Simulation summary

ordered MoS1.5Se0.5 (No. 11), +1% uniaxial strain along [010] by GFN1-xTB (tight binding) (remark: doubtful: it relaxed to a cell whose proportions differ from the given one's by over 8%) → computed min. direct gap 1.254 eV
YScNb2O8 (P1), -0.5% uniaxial strain along [010] by GW (G0W0@PBEsol) → computed min. direct gap 4.398 eV
cubic Ba2BiTaO6 by HSE06@PBE → computed min. direct gap 3.873 eV [experimental value: Ba2BiTaO6 (R-3): band gap = 3.2 eV (film, 40 nm, optical absorption)]
barium titanium oxide (No. 87) by RPBE → computed min. direct gap 2.842 eV [experimental value: BaTiO3 (tetragonal, P4mm): smallest direct gap = 3.05 eV (single crystal, 298 K, from k^2 extrapolation, optical absorption edge)]
normal spinel magnesium aluminum oxide, at 10 GPa by HSE06@PBE → computed min. direct gap 7.575 eV
magnesium metasilicate ilmenite by r2SCAN meta-GGA → computed min. direct gap 6.926 eV [experimental value: MgSiO3 (enstatite, Pbca): band gap = 8.8 eV (300 K, normal-incidence specular reflectance)]
CsHClF (No. 46), -1.5% biaxial strain in the (010) plane by GW (G0W0@PBEsol) → computed min. direct gap 8.216 eV
Ti3SiO8 (No. 12), +1% biaxial strain in the (001) plane by GW (G0W0@PBE) → computed min. direct gap 2.820 eV
germanium oxide (No. 181), on the lattice of TiO2 by revPBE → computed min. direct gap 1.344 eV [experimental value: unstrained GeO2 (rutile, P42/mnm): band gap = 4.68 eV (10 K, optical absorption)]
LiAsCr4O8 (No. 119), -1% biaxial strain in the (001) plane by DFT (PBEsol) → computed min. direct gap 0.912 eV
Cu2ZnSnS3Se (No. 1), +2.4% uniaxial strain along [010] by r2SCAN meta-GGA → computed min. direct gap 0.366 eV
ZrPtS4 (No. 10), +2.25% shear strain between [010] and [001] by GW (G0W0@LDA) → computed min. direct gap 1.425 eV
YAl3N4 (No. 156) by HSE06 hybrid DFT → computed min. direct gap 3.752 eV
Mg2GaVP4 (No. 82) by HSE06 hybrid DFT → computed min. direct gap 1.299 eV
In2SeS, sheet by HSE06@PBE → computed min. direct gap 2.349 eV
ordered Y3In0.5Al0.5N4 (No. 111) by HSE06 hybrid DFT → computed min. direct gap 1.754 eV
In4Ga2P5As (Pm) by DFT (PBE) → computed min. direct gap 0.323 eV
CaPbHfTiO6 (No. 6), at 6 GPa by DFT-LDA (remark: doubtful: the cells may differ in a second way, such as a distortion that only some of them made, so their differences needn't come from the stated change) → computed min. direct gap 2.661 eV
ordered Ga0.2Al0.8As (No. 160) by DFT (PBEsol) → computed min. direct gap 1.212 eV
ordered Cd0.25Zn0.75Se0.25Te0.75 (No. 156) by PBE+D3(BJ) → computed min. direct gap 0.311 eV
ordered Ge0.5Si0.5O2 (No. 18) by GW (G0W0@PBE) → computed min. direct gap 5.739 eV
HfZrSnGeO8 (I-4) by DFT (PBE) → computed min. direct gap 3.655 eV
ordered Zr0.5Ti0.5O2 (No. 65), -0.5% biaxial strain in the (001) plane by DFT (PBEsol) → computed min. direct gap 2.285 eV [experimental value: unstrained Zr0.5Ti0.5O2 (alloy, Pbcn): band gap = 3.65 eV (diffuse reflectance at room temperature)]
ordered AlP0.75As0.25 (No. 8) by PBE+D3 → computed min. direct gap 1.704 eV